First-principles data

Compound	Space group	Case	experiment	Theory	Remark	Result
ordered MoSe0.5Te1.5	Pm, monoclinic	-	-	HSE06+D3(BJ)	-	theoretical E_gap 0.00 eV
LiTlZnSe2	C2/m	(110) surface, 11.6 Å film	-	DFT (PBEsol)	-	surface energy γ 0.47 J/m^2
Cu2HfS3	C2/m, monoclinic	(110)-oriented surface, 10.8 Å thick layer	-	r2SCAN meta-GGA	-	ionization potential (IP) 5.54 eV
Mo5Si3	C2/c, monoclinic	-	-	vdW-DF2	-	near-Fermi-level density of states (DOS, window half-width ≈ 0.4 eV) 0.670 states/eV per atom
UAl3	Pm-3m, cubic	(111)-oriented surface, 9.7 Å thick layer	-	DFT (PBEsol)	not the ground state; doubtful	near-Fermi-level density of states (DOS, window half-width ≈ 0.2 eV) 1.966 states/eV per atom; spin polarization near E_F 12.14 %; largest local magnetic moment (spin contribution) 2.166 Bohr magnetons
NiV2Se6	C2/m, monoclinic	Hf-on-vanadium substitution, substitution level 1/6	-	r²SCAN+D3(BJ)	-	near-Fermi-level density of states (DOS, window half-width ≈ 0.4 eV) 0.314 states/eV per atom
FrKCl2	R-3m, rhombohedral	Na-on-K substitution, substitution level 1/7	-	DFT (PBEsol)	-	energy of substitution 0.55 eV
CrB-type LaGa	Cmcm	-	-	HSE06 hybrid DFT	-	near-Fermi-level density of states (DOS, window half-width ≈ 0.2 eV) 0.583 states/eV per atom; ⟨v_F⟩ 2.595 10⁵ m/s
Ba3In2WO9	P-3m1	neutral Ba vacancy (site 1 of 2), 45-atom cell, from the pure elements	-	HSE06 hybrid DFT	doubtful: it includes the strain energy of another functional's geometry	formation energy E_f 9.49 eV
ZrSe2	R-3m, rhombohedral	freestanding sheet, 1 ML	bulk ZrSe2 (P-3m1): smallest direct gap = 1.61 eV	HSE06+D3	-	theoretical E_g^dir 1.906 eV; harmonic average of the effective mass of holes over crystal directions 0.194 m₀
Ca4AgAu3Pb8	I-42m, tetragonal	-	-	HSE06 hybrid DFT	-	theoretical E_gap 0.00 eV
zinc-blende BePo	-	(110)-oriented surface, 10.3 Å thick layer	-	r2SCAN meta-GGA	-	conduction band minimum below the vacuum level 3.33 eV